## rhombohedral lanthanum aluminate
PBEsol results
volume: 11 A^3/atom
experiment: volume = 11.05 Å³/atom (diffraction)